According to r2SCAN meta-GGA, N2VZr (No. 174) has a volume of 11.1 Å³ per atom.
At the r²SCAN+SOC level, C2N3Nb4W (No. 187) shows a volume of 10.9 Å³ per atom.
According to r²SCAN+D3(BJ)-ATM, Ca2CuNRh (No. 123) has a volume of 18.3 Å³ per atom.
According to HSEsol, strontium oxide (No. 194) has a theoretical band gap of 4.36 eV. Measurements on SrO (Fm-3m) find a band gap of 5.8 eV.
At the r2SCAN meta-GGA level, magnesium molybdate (No. 14) shows an electron effective mass of 3.40 electron masses.
At the r2SCAN meta-GGA level, BiIr2SbTi2 (No. 115) (remark: doubtful) shows an electron effective mass of 0.71 electron masses.
According to MS1, Ge2Mg (No. 166) (with the lattice vectors of MgSi2) has a density of states within about 0.2 eV of the Fermi level of 0.285 states/eV per atom and a mean Fermi velocity of 7.598 10⁵ m/s.
At the PBEsol+SOC level, Cl2HgMn (No. 12) shows a largest spin moment on one atom of 4.371 μB and a largest orbital moment on one atom, in size of 0.003 μB.
According to PET-OMat-S (machine-learned potential), Co2STe (No. 115) (remark: without LO-TO splitting) has a highest zone-center phonon of 468 cm⁻¹.
At the r2SCAN meta-GGA level, FrLuTe2 (No. 194) shows a formation energy of -1.54 eV per atom.
At the TASK level, Ga2Li2SSe3 (No. 5) shows a hole mass (harmonic mean over directions) of 0.618 m_e.
At the DFT (PBEsol) level, Li2LaAlTe4 (P2/m) shows a shear modulus (Hill average) of 20.55 GPa, a Young's modulus (Hill average) of 51.68 GPa, a Poisson's ratio (Hill average) of 0.258, a longitudinal speed of sound in a polycrystal of 3.452 km/s, a transverse speed of sound in a polycrystal of 1.972 km/s and an elastic Debye temperature of 217.2 K.
According to rVV10, C3ClN (No. 11) has a shear modulus (Hill average) of 6.10 GPa, a Young's modulus (Hill average) of 15.98 GPa and a Poisson's ratio (Hill average) of 0.309.
According to DFT (PBEsol), Ag3Al4CuMg4 (No. 10) has a formation energy of -0.17 eV per atom.
According to DFT (PBEsol), Ir3Mo4Pt (No. 35) has a volume of 14.6 Å³ per atom.
At the r2SCAN meta-GGA level, IrTa (No. 62) shows a density of states within about 0.2 eV of the Fermi level of 0.414 states/eV per atom and an energy relative to the P4/mmm structure of 15.30 meV/atom.
At the DFT (PBEsol) level, B8 magnesium telluride shows a volume of 25.8 Å³ per atom. Experimentally, MgTe (P63mc) has a volume of 32.42 Å³/atom (diffraction).
According to HSE06 hybrid DFT, MgO (Fm-3m) (+0.5% uniaxial strain along [111]) has a theoretical band gap of 6.51 eV. As measured, unstrained MgO (Fm-3m) has a band gap of 7.7 eV (direct, optical).
At the DFT (PBEsol) level, CdHg4Mg2S7 (No. 160) ((0001) plane strained biaxially by +0.5%) shows a theoretical band gap of 0.16 eV.
At the r2SCAN meta-GGA level, F6MnPb (No. 148) shows a hole mass (harmonic mean over directions) of 3.240 m_e and a largest spin moment on one atom of 2.575 μB.
At the r2SCAN meta-GGA level, AuGaZr (No. 216) (+1.5% axial strain in the [001] direction) shows an energy relative to the unstrained cell of 1.417 meV/atom and a uniaxial stress, positive in tension of 1.490 GPa.
At the PET-MAD-S 1.6 (machine-learned potential) level, Al3AsInSb3 (No. 6) shows an elastic Debye temperature of 258.3 K.
According to N12, COS (R3m) has a theoretical smallest direct gap of 5.135 eV.
According to HLE16, Al5P2As3 (R3m) has a hole mass (harmonic mean over directions) of 0.358 m_e.
According to r²SCAN+D3(BJ), AsSiTe2Zr2 (No. 115) (with the lattice vectors of Zr2GeAsTe2) (remark: without LO-TO splitting) has a highest zone-center phonon of 322 cm⁻¹.
At the GAM level, AgMnO2 (P2/c) shows a theoretical band gap of 0.00 eV. In experiments on AgMnO2 (C2/m), the band gap is 1.43 eV (powder, indirect optical transition).
According to HSE06 hybrid DFT, GeInN2Ti4 (No. 187) (remark: doubtful: it includes the strain energy of another functional's geometry) has a formation energy of -1.21 eV per atom.
According to HSE06 hybrid DFT, half-Heusler IrSbTi (remark: without LO-TO splitting) has a highest zone-center phonon of 237 cm⁻¹.
According to DFT (PBEsol), Zn5SSe4 (R3m) (remark: without LO-TO splitting) has a highest zone-center phonon of 315 cm⁻¹.
At the DFT-LDA level, Ca4Zn (No. 139) shows a theoretical band gap of 0.00 eV.
According to vdW-DF-cx, IrLaSn3 (No. 107) has a theoretical band gap of 0.00 eV.
According to PBE0-1/3, NiZrF6 (Fm-3m) (-1.5% biaxial strain in the (001) plane) (remark: without LO-TO splitting) has a highest zone-center phonon of 708 cm⁻¹.